First-principles data

[WC] Al2BP2As [P3m1], Sb-for-As substitution (next to 4 Al), 1 in 8 (remark: doubtful: it includes the strain energy of another functional's geometry): substitutional energy = 1.60 eV
[hybrid DFT (HSE06)] InAu3Sn3 [R-3] (remark: doubtful: it includes the strain energy of another functional's geometry): E_f = -0.04 eV/atom
[DFT (PBEsol)] BaZnSe2 [P42/m]: Voigt–Reuss–Hill shear modulus = 12.84 GPa, VRH-averaged elastic modulus E = 33.16 GPa, elastic stiffness c11 = 39.47 GPa, elastic stiffness c12 = 13.06 GPa, elastic stiffness c13 = 21.68 GPa, elastic stiffness c33 = 54.58 GPa
[PET-OMAD-S (machine-learned potential)] As2Se3 [Pnma]: volume per atom = 23.6 A^3/atom; vs measured: As2Se3 (P21/c): volume 25.62 Å³/atom (diffraction)
[hybrid DFT (HSE06)] HgZn4STe4 [F222]: calculated band gap Eg = 1.45 eV
[DFT (r2SCAN)] Sr4Pb4S4Te3Se [R3m]: volume per atom = 31.0 A^3/atom
[DFT (r2SCAN)] (101) W2Co surface [I4/mcm], 3.7 Å film: work function Φ = 4.61 eV
[SOGGA] Ca2MnI6 [P-31m], sheet, 1 layer: largest single-site spin moment (m_max) = 4.375 Bohr magnetons
[PBEsol+DMFT] NiAu2Sb6 [P-31m]: max. long-lived d moment (PM state) = 0.046 Bohr magnetons, largest equal-time local magnetic moment of any d shell = 0.968 Bohr magnetons
[DFT (r2SCAN)] PdNiIn4 [Fmmm]: electronic density of states near the Fermi level (within about 0.4 eV) = 0.437 states/eV per atom
[HISS] Hf4GeC2Bi [P-6m2]: electronic density of states near the Fermi level (within about 0.2 eV) = 0.337 states/eV per atom
[PET-MAD-S 1.6 (machine-learned potential)] CsRb2Ag3Bi2 [R-3m]: Voigt–Reuss–Hill shear modulus = 8.35 GPa, VRH-averaged elastic modulus E = 21.36 GPa, elastic stiffness c11 = 26.14 GPa, elastic stiffness c12 = 10.82 GPa, elastic stiffness c13 = 10.71 GPa, elastic stiffness c33 = 28.87 GPa
[DFT (r2SCAN)] PtCo8 [I4/mmm]: electronic density of states near the Fermi level (within about 0.4 eV) = 0.819 states/eV per atom, spin polarization near EF = -69.79 %, largest single-site spin moment (m_max) = 1.900 Bohr magnetons
[vdW-DF2] (010) PrRuSi2 surface [P21/m], 4.1 Å film (remark: doubtful: it includes the strain energy of another functional's geometry): specific surface energy = 0.87 J/m^2
[PET-MAD-S 1.6 (machine-learned potential)] Ba3AlSb2SO8 [P-1], close pair (remark: doubtful: the cells may differ in a second way, such as a distortion that only some of them made, so their differences needn't come from the stated change): pair interaction energy (negative = attractive) = -1.045 eV
[hybrid DFT (HSE06)] BaY2Ag3, (110) film, about 8 Å thick (on the ordered crystal's own axes), with Sr for the outermost Ba: electronic density of states near the Fermi level (within about 0.2 eV) = 0.811 states/eV per atom
[SCAN+rVV10] (001) KNaZnO2 surface [C2/c], 8.9 Å film: E_vac − E_CBM = 1.80 eV
[optPBE-vdW] Sr2Cu4AlGe3 [P-4m2], neutral vacant Ge site (4-fold site), 30-atom cell, from the pure elements (remark: doubtful: it includes the strain energy of another functional's geometry): defect formation energy = 1.74 eV
[DFT (PBEsol)] ordered Si0.5Ge0.5 [C2], Sn-for-Ge substitution (site 2 of 3), 1 in 15: substitutional energy = 0.27 eV
[TASK] (010) IrSiTe surface [P21/c], 12.5 Å film: E_vac − E_CBM = 4.57 eV
[hybrid DFT (HSE06)] Ti4AlSiC2 [P-6m2]: electronic density of states near the Fermi level (within about 0.4 eV) = 0.298 states/eV per atom
[DFT (r2SCAN)] (11-20) FrRhF6 surface [R-3], 8.0 Å film: avg. NN distance rNN = 2.023 Å, film thickness (nucleus to nucleus) = 6.924 Å, min. internuclear distance = 1.848 Å
[optB88-vdW] (101) TaMoN surface [P4/nmm], 11.4 Å film (remark: doubtful: it includes the strain energy of another functional's geometry): specific surface energy = 3.51 J/m^2
[hybrid DFT (HSE06)] (11-20) Li2BaCaP2 surface [P-3m1], 6.6 Å film: avg. NN distance rNN = 2.639 Å, film thickness (nucleus to nucleus) = 5.252 Å, min. internuclear distance = 2.412 Å